Simulation summary

According to G0W0 from HSE06, Hg2 Mg1 Te3 (space group Cc, No. 9) (start: HSE06) has a minimum direct G0W0 band gap (HSE06 starting point) of 1.38 eV and a smallest vertical gap relative to the band gap E_g, both from HSE06-based G₀W₀ of 0.00 eV.

At the G0W0 from HSE06 level, Cd1 In4 Sb4 Se1 (space group R3m, No. 160) (start: HSE06) shows a minimum direct G0W0 band gap (HSE06 starting point) of 0.31 eV and a smallest vertical gap relative to the band gap E_g, both from HSE06-based G₀W₀ of 0.00 eV.

At the G0W0 from HSE06 level, S1 Se2 Zr1 (space group P21/m, No. 11) (start: HSE06) shows a minimum direct G0W0 band gap (HSE06 starting point) of 1.53 eV and a smallest vertical gap relative to the band gap E_g, both from HSE06-based G₀W₀ of 0.08 eV.

According to G0W0 from HSE06, Ag1 As1 In2 Te2 (space group I-4m2, No. 119) (start: HSE06) has a minimum direct G0W0 band gap (HSE06 starting point) of 0.67 eV and a smallest vertical gap relative to the band gap E_g, both from HSE06-based G₀W₀ of 0.00 eV.

According to G0W0 from HSE06, rock salt GeSe (start: HSE06) has a minimum direct G0W0 band gap (HSE06 starting point) of 0.16 eV and a smallest vertical gap relative to the band gap E_g, both from HSE06-based G₀W₀ of 0.00 eV. In the lab, GeSe (orthorhombic layered, Pnma) shows a smallest direct gap of 1.21 eV (300 K, photoreflectance).

According to G0W0 from HSE06, In1 Sc1 Se2 (space group R-3m, No. 166) (start: HSE06) has a minimum direct G0W0 band gap (HSE06 starting point) of 1.95 eV and a smallest vertical gap relative to the band gap E_g, both from HSE06-based G₀W₀ of 1.15 eV.

According to G0W0 from HSE06, Ag2 Hg1 Se2 Sn1 Te2 (space group C2, No. 5) (start: HSE06) has a minimum direct G0W0 band gap (HSE06 starting point) of 0.57 eV and a smallest vertical gap relative to the band gap E_g, both from HSE06-based G₀W₀ of 0.00 eV.

At the G0W0 from HSE06 level, sulvanite Cu3NbTe4 (space group P-43m) (start: HSE06) shows a minimum direct G0W0 band gap (HSE06 starting point) of 2.08 eV and a smallest vertical gap relative to the band gap E_g, both from HSE06-based G₀W₀ of 0.47 eV.

At the G0W0 from HSE06 level, Cd1 Sb4 Sn2 Zn1 (space group I-4, No. 82) (start: HSE06) shows a minimum direct G0W0 band gap (HSE06 starting point) of 0.35 eV and a smallest vertical gap relative to the band gap E_g, both from HSE06-based G₀W₀ of 0.00 eV.

At the G0W0 from HSE06 level, CuAu-ordered InGaSb2 (start: HSE06) shows a minimum direct G0W0 band gap (HSE06 starting point) of 0.47 eV and a smallest vertical gap relative to the band gap E_g, both from HSE06-based G₀W₀ of 0.00 eV. When Ga0.5In0.5Sb (alloy, F-43m) is measured, the band gap is 0.34 eV.

At the G0W0 from HSE06 level, Au2 O3 Si1 (space group P212121, No. 19) (start: HSE06) shows a minimum direct G0W0 band gap (HSE06 starting point) of 2.82 eV and a smallest vertical gap relative to the band gap E_g, both from HSE06-based G₀W₀ of 0.49 eV.

At the G0W0 from HSE06 level, Ga4 In1 Sb5 (space group R3m, No. 160) (start: HSE06) shows a minimum direct G0W0 band gap (HSE06 starting point) of 0.48 eV and a smallest vertical gap relative to the band gap E_g, both from HSE06-based G₀W₀ of 0.00 eV.

At the G0W0 from HSE06 level, Mg3 Te4 Zn1 (space group P-43m, No. 215) (start: HSE06) shows a minimum direct G0W0 band gap (HSE06 starting point) of 3.59 eV and a smallest vertical gap relative to the band gap E_g, both from HSE06-based G₀W₀ of 0.00 eV.

According to G0W0 from HSE06, Ag2 Hg1 I2 S1 (space group Cmc21, No. 36) (start: HSE06) has a minimum direct G0W0 band gap (HSE06 starting point) of 2.93 eV and a smallest vertical gap relative to the band gap E_g, both from HSE06-based G₀W₀ of 0.00 eV.

According to G0W0 from HSE06, inverse spinel Zn2SnO4 (space group Imma, No. 74) (start: HSE06) has a minimum direct G0W0 band gap (HSE06 starting point) of 3.77 eV and a smallest vertical gap relative to the band gap E_g, both from HSE06-based G₀W₀ of 0.04 eV.

At the G0W0 from HSE06 level, Cs2 Ga2 O7 Sb2 (space group P-3m1, No. 164) (start: HSE06) shows a minimum direct G0W0 band gap (HSE06 starting point) of 6.24 eV and a smallest vertical gap relative to the band gap E_g, both from HSE06-based G₀W₀ of 0.08 eV.

According to G0W0 from HSE06, FeSi-type RuGe (start: HSE06) has a minimum direct G0W0 band gap (HSE06 starting point) of 0.57 eV and a smallest vertical gap relative to the band gap E_g, both from HSE06-based G₀W₀ of 0.12 eV. As measured, it has a band gap of 0.15 eV (B20 cubic, ceramic, electrical resistivity).